Compound; Space group; Case; Method; Remark; Result; measured
In2PdIrMg4; P-6m2; (11-20) slab, thickness t = 9.2 Å; HSE06; -; computed Eg 0.00 eV; -
ScLa2; R32; (10-10) slab, thickness t = 5.3 Å; r²SCAN+SOC; -; WF 3.03 eV; -
Fe2P-type Pd2Ge; -; substitutional silver impurity at the palladium site (AgPd) (11-fold site), doped with 8.33% silver; r²SCAN; -; density of states N(E) averaged over approximately EF ± 0.4 eV 0.186 states/eV per atom; -
CuBS2; I-42d; -; PBE0; -; "computed largest spacing between adjacent energy levels near the Fermi level 3.488 eV; computed gap between the highest occupied and lowest unoccupied levels 3.488 eV"; optical gap 3.61 eV (at an unstated temperature, by diffuse reflectance, on a powder)
TaHf2Ge6; C222; -; PET-OMAD-S (machine-learned potential); without LO-TO splitting; ω_max(Γ) 233 cm-1; -
Sn4AgAuNi2; C2/m; (010) slab, thickness t = 8.2 Å; PBEsol; -; WF 4.58 eV; -
WOBr2I2; C2/m; -; HSE06; -; density of states N(E) averaged over approximately EF ± 0.4 eV 0.087 states/eV per atom; -
CaMgV4O10; Amm2; -; HSE06; -; formation energy from the elements -2.76 eV atom⁻¹; -
PdZr2Ge2; P4/mbm; -; r²SCAN; -; volume per atom 17.9 A^3/atom; -
CrLaF6; Fm-3m; substitutional chlorine impurity at the fluorine site (ClF), 1/24 substitution; PBEsol; -; "total spin moment per cell 12 μ_B; largest atomic spin magnetic moment 2.484 μ_B"; -
ZnAu2MgBa; I-4m2; (100) slab, thickness t = 4.3 Å; r²SCAN; -; "mean NN distance 2.732 angstrom; vertical distance between the film's topmost and bottommost nuclei 2.989 angstrom; separation of the closest pair of atoms 2.572 angstrom"; -
Pd2BaGe; P63/mmc; -; HSE06; -; density of states N(E) averaged over approximately EF ± 0.2 eV 0.541 states/eV per atom; -